Simulation summary

formula & symmetry & theory & remark & volume [Å³ per atom] & experiment \\
\hline
NaBO2 & #167 & LAK & - & 10.6 & volume 11.08 Å³/atom (diffraction) \\
orthorhombic Ag2SO4 & - & optB88-vdW & - & 14.0 & volume 13.40 Å³/atom (diffraction) \\
LiIn & #227 & PBE+D3 & - & 19.2 & volume 19.53 Å³/atom (diffraction) \\
Cs2Ba3(P2O7)2 & P212121 & B3LYP & - & 18.6 & volume 17.60 Å³/atom (296 K, diffraction) \\
A15 Mo3Al & - & PET-OMat (a learned potential that was trained on PBE), at its own relaxed structure and not DFT's & - & 15.2 & - \\
fluorite-type CoSi2 & - & PET-OMATPES (a learned potential that was trained on r2SCAN), at its own relaxed structure and not DFT's & - & 12.5 & volume 12.87 Å³/atom (diffraction) \\
CdCr2S4 thiospinel & - & PBE+U & - & 20.0 & volume 19.05 Å³/atom (diffraction) \\
1T-TiTe2 & P-3m1 & RPBE & it relaxed far from the starting structure & 38.5 & volume 26.76 Å³/atom (diffraction) \\
La3CuO2S3 & #62 & PBE+D3 & - & 18.8 & volume 19.20 Å³/atom (diffraction) \\
KYbW2O8 & #15 & r2SCAN+rVV10 & - & 12.7 & - \\
W10O29 & #10 & r2SCAN & - & 13.8 & volume 13.67 Å³/atom (diffraction) \\
AlB2-type HfB2 & P6/mmm & PBEsol, at 300 K with vibrations, on the crystal relaxed again in that & - & 9.8 & volume 9.90 Å³/atom (diffraction) \\
L12 Zr3Al & - & r2SCAN+D3 & - & 20.6 & volume 21.18 Å³/atom (diffraction) \\
tetragonal SrC2 & #139 & PET-MAD (a learned potential that was trained on r2SCAN), at its own relaxed structure and not DFT's & - & 19.1 & volume 19.09 Å³/atom (diffraction) \\
scheelite LiGdF4 & - & AM05 & - & 12.5 & - \\
CrCl3 & C2/m & LAK & - & 23.1 & CrCl3 (P3212): volume 22.60 Å³/atom (diffraction) \\